First-principles data

compound & symmetry & system & functional & remark & result & lab value \\
\hline
ZnSnTe2 & P-6m2 & - & rev-vdW-DF2 & - & enthalpy of formation -0.2 eV per atom & - \\
rock-salt NaF & - & - & PET-MAD-S 1.6 (machine-learned potential) & - & arithmetic mean of the Voigt and Reuss shear moduli 34.14 GPa; Young's modulus (Voigt–Reuss–Hill average) 84.47 GPa; c11 119.0 GPa; c12 20.85 GPa; c44 26.69 GPa; Voigt-Reuss-Hill Poisson ratio ν_VRH 0.237 & shear modulus = 30.7 GPa, Young's modulus = 77 GPa (cubic, polycrystal, 293 K), C11 = 97 GPa (295 K), C12 = 24.6 GPa (at 300 K, on a single crystal), C44 = 28 GPa (300 K), Poisson's ratio = 0.24 (cubic, 293 K, polycrystal average from single-crystal data) \\
Cs2LiVO4 & Cmc21 & -1% isotropic strain within the (001) plane & PBE+U & - & calculated direct gap E_g,dir 4.289 eV & - \\
SrAl4O7 & C2/c & -1.2% uniaxial deformation along [100] & CHGNet 0.3.0 (machine-learned potential) & - & mean atomic volume 13 Å^3/atom & unstrained SrAl4O7 (C2/c): volume = 13.03 Å³/atom (diffraction) \\
B4SbAs3 & P-43m & at the lattice parameters of B4SbP3 & DFT-PBEsol & - & calculated band gap E_g 0.8 eV & - \\
ScTaH2 & Pmmm & -0.75% biaxial strain in the (001) plane & DFT-PBEsol & - & cell length a 2.998 Å; b 3.001 Å; c 4.919 Å; crystal density 8.552 g/cm³; mean nearest-neighbour (NN) spacing 1.919 Å; min. Ta–1NN distance 1.898 Å & - \\
TiSe2 & - & 2D slab, under an in-plane biaxial strain of -1.5% & DFT-PBEsol & - & calculated band gap E_g 0.0 eV & - \\
LiYNCl & R3m & - & DFT (LDA) & - & calculated direct gap E_g,dir 3.372 eV & - \\
YPtBi & F-43m & -2% uniaxial strain along [111] & DFT-PBE & - & cell length a 6.728 Å; crystal density 10.75 g/cm³; mean nearest-neighbour (NN) spacing 2.879 Å; min. Y–1NN distance 2.879 Å; first-shell Y bond distance (max.) 2.925 Å; average transverse strain 0.615 % & unstrained YPtBi (F-43m): a = 6.651 Å (single crystal) \\
VCo2NiSi2 & Pmc21 & +2.4% isotropic strain within the (001) plane & DFT-PBE & - & cell length a 3.674 Å; b 6.932 Å; c 5.656 Å; crystal density 6.540 g/cm³; mean nearest-neighbour (NN) spacing 2.326 Å; min. Co–1NN distance 2.242 Å & - \\
CuMnSb & I-4m2 & +2% isotropic strain within the (100) plane & WC & - & net spin moment 0.0 μB per atom & - \\
LaYAl2O6 & Imm2 & sheared by +1.8% between the [001] and [100] axes & DFT-PBEsol & - & m_e* 0.81 m₀ & - \\
WMoS3Se & P3m1 & - & r2SCAN+rVV10 & - & calculated direct gap E_g,dir 1.239 eV & - \\
SrSc2PbO6 & P4/mmm & - & DFT-PBEsol & - & mean atomic volume 14 Å^3/atom & - \\
GdPdAl3 & Cmmm & - & PBE+U & - & cell length a 4.335 Å; b 24.54 Å; c 3.830 Å & - \\
Ru3WO8 & R-3 & - & DFT-PBEsol & - & mean atomic volume 10 Å^3/atom & - \\
IrPtGeSi & Pm & - & PET-OMAD-S (machine-learned potential) & - & arithmetic mean of the Voigt and Reuss shear moduli 74.52 GPa; Young's modulus (Voigt–Reuss–Hill average) 197.4 GPa & - \\
PtCoNi6 & R-3m & - & DFT-PBEsol & - & net spin moment 0.7 μB per atom & - \\
NbRe3S4Te4 & R3m & - & PET-MAD-S 1.6 (machine-learned potential) & - & bulk modulus 63 GPa & - \\
Al4Ga3As7 & R3m & - & DFT-PBE & - & cell length a 4.059 Å; c 69.56 Å; crystal density 4.224 g/cm³; mean nearest-neighbour (NN) spacing 2.484 Å; min. Al–1NN distance 2.481 Å; first-shell Al bond distance (max.) 2.485 Å & - \\
thortveitite-type Cu2P2O7 & - & - & vdW-DF & - & max. atomic spin moment m_s 0.560 μ_B & - \\
orthorhombic Co2P & - & +1.2% isotropic strain within the (100) plane & PET-OMat-S (machine-learned potential) & - & strain energy per atom 2.817 meV/atom; average in-plane stress (tensile positive) 3.360 GPa & - \\
In2AlGaAs4 & Pm & - & DFT-PBE & - & crystal density 4.907 g/cm³; mean nearest-neighbour (NN) spacing 2.529 Å; cell length a 6.899 Å; b 4.203 Å; c 7.306 Å; β (conventional cell) 90.09 degrees & - \\
Na4MoWO8 & F-43m & +2.4% uniaxial deformation along [110] & HSE06@PBE & - & calculated band gap E_g 6.3 eV & - \\
K2SnTe3 & Cmce & -0.75% isotropic strain within the (010) plane & PET-OMAD-S (machine-learned potential) & - & mean atomic volume 35 Å^3/atom & unstrained K2SnTe3 (Cmce): volume = 36.01 Å³/atom (170 K, diffraction) \\
InGe2TaTe8 & Cm & - & PBE+D3(BJ) & - & enthalpy of formation -0.1 eV per atom & - \\
NiAs-type MoN & P63/mmc & -4.5% uniaxial strain along [1-100], other dimensions held & PET-OMAD-S (machine-learned potential) & without LO-TO splitting & maximum zone-center phonon frequency (no LO-TO splitting) 694 cm-1 & - \\
B2 RuSi & - & -1% isotropic strain within the (001) plane & RPBE & doubtful: the k-mesh, or the interpolation on it, may be too coarse & density of states within about 0.2 eV of the Fermi energy 0.136 states/eV per atom & - \\
RuNbO4 & Cmmm & -1.2% uniaxial strain along [010] & MACE-MPA-0 (machine-learned potential) & - & mean atomic volume 12 Å^3/atom & - \\
CaSrZr2O6 & P4/mmm & - & SevenNet-0 (machine-learned potential) & - & enthalpy of formation -3.2 eV per atom & - \\
Ti2TaRu3 & Cmmm & sheared by +1.5% between the [001] and [100] axes & DFT-PBEsol & - & mean nearest-neighbour (NN) spacing 2.644 Å; min. Ru–1NN distance 2.628 Å; first-shell Ru bond distance (max.) 2.695 Å & - \\
PdZnP4 & Pc & - & PET-MAD-S 1.6 (machine-learned potential) & - & mean atomic volume 17 Å^3/atom & - \\